Compound, Space group, Case, experimental value, Method, Remark, Theoretical bandgap [eV]
HfGeO₄, Cmmm, -, -, HSE06@PBE, -, 3.56
Cd₂ZnS₂Se(112̄0) surface, P3m1, 8.3 Å thick film, -, DFT (PBE), -, 1.67
In2Te5, I4/m, -, -, HSE06@PBE, -, 1.24
In₅GaSe₆ (indium gallium selenide), -, nanosheet, -, HSE06@PBE, -, 2.35
cubic Ag2O, Pn-3m, "(111) surface, 11.1 Å film", "bulk Ag2O (Pn-3m): band gap = 1.4 eV (direct, approximate)", HSE06 hybrid DFT, -, 1.45
intermetallic VMoNi₄(110) surface, C2/m, 7.4 Å thick film, -, r2SCAN meta-GGA, -, 0.00
Mg₄SiGe, P4/mmm, -, -, HSE03, -, 0.27
CdHgS₂ (cadmium mercury sulfide), R3m, "(112̄0) facet, 6.3 Å thick film", -, DFT (PBE), -, 1.30
Sn2SiGe3, Cm, "(010) surface, 8.5 Å film, hydrogen-capped", -, DFT (PBEsol), -, 0.91
ReAg₂Cl₆ (rhenium silver chloride), R3̄, "nanosheet, N = 2 layers", -, HSE06@PBE, -, 2.45
monoclinic InGaO₃, -, -, "band gap = 3.3 eV (β-Ga2O3 type, approximate)", HSE06@PBE, -, 3.36
Na₂TaNbO₆ (sodium tantalum niobium oxide), Amm2, -, -, HSE06 hybrid DFT, -, 5.21
InB₃Sb₄, Pmm2, -, -, r2SCAN meta-GGA, -, 0.00
ilmenite-type ZnGeO3, R-3, "(11-20) surface, 7.5 Å film", -, DFT-LDA, -, 1.88
intermetallic Ru₂CoNi, Pmmm, -, -, DFT (PBE), -, 0.00
LiInS₂ (lithium indium sulfide), R3m, -, LiInS2 (Pna21): band gap = 3.57 eV (298 K), PBE+D3, -, 1.77
Sb₄S₃Te₃, Cm, "nanosheet, N = 3 layers", -, r²SCAN+D4, doubtful: the gap is so narrow that the bands may be crossed or inverted, 0.10
InGaN₂ (indium gallium nitride), Pmc2₁, "(010) facet, 11.8 Å thick film", "In0.5Ga0.5N (alloy, wurtzite, P63mc): band gap = 1.75 eV (film, 295 K, optical absorption)", DFT (PBE), -, 0.47
In₂SeS, P3̄m1, "nanosheet, 1L", -, HSE06 hybrid DFT, -, 2.63
BiScInSbTe6, -, sheet, -, HSE06 hybrid DFT, -, 0.59
WMoO₄ (tungsten molybdenum oxide), Cm, "nanosheet, N = 2 layers", -, DFT (PBE), -, 0.98
intermetallic Li₃Al₂, R3̄m, -, -, DFT (PBE), -, 0.00
ZrW₃Te₈ (zirconium tungsten telluride), Pm, -, -, optB88-vdW, -, 0.00
CdF₂ (cadmium fluoride), -, "(111) slab, thickness: approx. 10 Å", -, HSE06@PBE, -, 5.12
monoclinic InSe, -, "nanosheet, 1L", "InSe (R3m): band gap = 1.39 eV (nanostructure, 7 layers, 300 K, Photoluminescence)", PBE+D3, -, 1.72
In₂PSb(112̄0) surface, R3̄m, 6.0 Å thick film, -, DFT (PBEsol), -, 0.00
In₃Ga₃Se₄Te₂, -, nanosheet, -, DFT (PBE), -, 1.44
MgCdICl₃, -, nanosheet, -, GLLB-SC, -, 5.10
orthorhombic PdSn(100) surface, -, 12.2 Å thick film, "bulk PdSn (B31, Pnma): band gap = 0 eV (a metal, no gap)", rev-vdW-DF2, -, 0.00
NiCuSe2S2, P2/m, -, -, DFT (PBE), -, 0.00
Ba₂OS(112̄0) surface, P3m1, 9.2 Å thick film, -, HSE06@PBE, -, 3.08
Ti₂CN(110) surface, P4/mmm, 10.6 Å thick film, -, DFT-LDA, -, 0.00